Calculated properties

Formula, Space group, Method, Theoretical least direct gap [eV], experimental value
SrZn2P2, P-3m1, HSE06, 1.82, "smallest direct gap = 1.89 eV (powder, diffuse reflectance)"